Calculated properties

| formula | symmetry | system | theory | remark | result | expt. |
|---|---|---|---|---|---|---|
| orthorhombic CoGe$_2$Rh | Pmn2$_1$, orthorhombic | (101)-oriented surface | RPBE | - | ΔE$_{ads}$ of undissociated H$_2$ at the RPBE level -0.17 eV | - |
| HP-bismuth trioxide | - | - | r2SCAN | - | volume per atom 16 Å³/atom | Bi2O3 (P-421c): volume = 16.91 Å³/atom (diffraction) |
| orthorhombic As$_6$In$_2$Sr$_9$Te$_3$ | Aem2, orthorhombic | - | HSE06 | - | theoretical band gap 1.5 eV | - |
| orthorhombic CsFGeO | Pna2$_1$, orthorhombic | - | HSEsol | - | theoretical band gap 4.0 eV | - |
| trigonal Mg$_3$SSe$_2$ | P-3m1, trigonal | - | r²SCAN+rVV10 | - | heat of formation -1.5 eV atom⁻¹ | - |
| orthorhombic BCTaZr | Cmcm, orthorhombic | - | r2SCAN | - | volume per atom 12 Å³/atom | - |
| AlSi3C3N | P3m1 | (10-10) surface | r2SCAN | may be polar | surface formation energy 3.2 J/m² | - |
| cubic CuO$_6$Sr$_2$V | Fm-3m, cubic | neutral Va$_{\mathrm{O}}$ center | r2SCAN | - | change in total supercell magnetisation on introducing a vacancy 2 μB | - |